crystal & space group & case & functional & remark & result & expt. \\
\hline
HfMgN$_{2}$ & I4$_{1}$/amd & - & G₀W₀@r2SCAN (with r2SCAN's spin-orbit coupling added) & - & calculated least direct gap by G0W0 with spin-orbit coupling 1.86 eV; calculated excess of the least direct gap over the band gap by G0W0 with spin-orbit coupling 0.00 eV & - \\
Hf$_{8}$RaC$_{2}$N$_{8}$ & P2/m & - & r2SCAN & - & density 11.19 g/cm³; energy above competing phases 6 meV/atom; cohesive energy 7.27 eV/atom; states at Fermi level 0.10 per eV per atom & - \\
X2-Y$_{2}$SiO$_{5}$ & C2/c & - & r2SCAN & - & bulk modulus 98 GPa & bulk modulus = 108 GPa (polycrystal, impulse excitation) \\
AlNaSiTeSe$_{2}$S & P1 & - & r2SCAN+rVV10 & - & calculated band gap 2.4 eV & - \\
BaLu2Te4 & Pnma & - & r2SCAN & - & bulk modulus 44 GPa & - \\
NbNiPd2 & I4/mmm & - & r2SCAN & - & shear modulus 90 GPa; Young's modulus 238 GPa & - \\
Li$_{3}$B$_{3}$Te$_{2}$O$_{12}$ & Ia-3d & - & r2SCAN & - & volume 9 Å³ per atom & - \\
SmNaS$_{2}$ & I4$_{1}$/amd & - & r2SCAN+rVV10 & - & formation energy -2.1 eV per atom & - \\
Fe$_{4}$SiSb$_{2}$ & I4/mcm & - & r2SCAN & - & formation energy 0.1 eV per atom & - \\
Zr$_{2}$InCuS$_{6}$ & P-1 & (001) surface plane & r2SCAN & - & surface energy 0.2 J/m² & - \\
In$_{3}$BiTe$_{2}$ & I4/mmm & (110) surface plane & r2SCAN+rVV10 & - & work function 4.3 eV & - \\
Zn(OH)2 & P212121 & In on Zn's site & the study of a defect in HSE06 (on r2SCAN's structures) & - & defect's donor level by HSE06, below the conduction-band bottom 0.68 eV; defect's acceptor level by HSE06, above the valence-band top 4.23 eV; defect's deepest level by HSE06, from the nearer band edge 0.68 eV & - \\
Zn$_{2}$BiLi$_{3}$O$_{6}$ & Fddd & neutral vacancy on the oxygen sublattice & r2SCAN+rVV10 & - & change of the net moment by a vacancy 0.00 μB & - \\
Co$_{3}$MnVSi & R3m & (10-11) surface plane & r2SCAN & - & surface energy 2.4 J/m² & - \\
Re$_{2}$Mg$_{5}$N$_{8}$ & Pm & - & r2SCAN & - & volume 14 Å³ per atom & - \\
RhLaSi$_{2}$ & Cmcm & - & r2SCAN & - & magnetic moment 0.0 μB per atom & - \\
Ga$_{2}$SeS & P6$_{3}$mc & - & HSE06 & - & calculated least direct gap 2.35 eV; calculated band gap with spin-orbit coupling 2.32 eV & - \\
SnPdTe$_{3}$ & R-3m & - & r2SCAN+rVV10 & - & exfoliation energy without the dispersion term 14.3 meV/Å² & - \\
NiCu$_{13}$O$_{8}$ & Cm & - & r2SCAN & - & formation energy -0.5 eV per atom & - \\
Ac3Cu4Si4 & Immm & (001) surface & r2SCAN & - & work function 2.3 eV & - \\
Ge$_{2}$VO$_{6}$ & C2/c & - & r2SCAN+U & - & formation energy -2.0 eV per atom & - \\
LiGeSe$_{2}$ & P2$_{1}$/c & (100) surface plane, against: water & band alignment in G0W0 (on r2SCAN's bands) & about 1.4 eV less on a face of like energy & margin for making hydrogen at pH 7 by G0W0 0.53 eV; limiting margin for splitting neutral water by G0W0 at the most stable face 0.53 eV & - \\
AgSc$_{15}$O$_{40}$Se$_{8}$ & P1 & - & r2SCAN & - & magnetic moment 0.0 μB per atom & - \\
Be3N2 & P63/mmc & (10-10) surface & r2SCAN & - & ionization energy 5.2 eV & - \\
Ba$_{6}$SbO$_{16}$As$_{3}$ & R3m & - & r2SCAN & - & volume 16 Å³ per atom & - \\
Ba$_{3}$P$_{2}$Te$_{6}$ & R-3c & (0001) surface plane & r2SCAN & - & ionization energy 4.5 eV & - \\
In$_{8}$Ir$_{2}$La$_{9}$ & Cmmm & - & r2SCAN & - & volume 30 Å³ per atom & - \\
Ge$_{12}$O$_{3}$N$_{14}$ & Cm & - & HSE06 & - & calculated least direct gap 3.70 eV & - \\
In$_{2}$CdMgAs$_{2}$Te$_{2}$ & Pmn2$_{1}$ & - & HSE06 & - & calculated band gap 1.0 eV & - \\
BaFe3Ga3 & P21/m & - & PBEsol & - & volume 17 Å³ per atom & - \\
Cd$_{3}$Ti & P-6m2 & - & r2SCAN+rVV10 & - & largest atomic moment 1.07 μB; magnetisation 0.21 T; size of the spin polarisation at Fermi level 9 %; lead of parallel spins over the best other order 6.6 meV per magnetic atom & - \\
Fe$_{4}$MnSi$_{3}$ & Amm2 & (100) surface plane & r2SCAN & - & surface energy 1.8 J/m² & - \\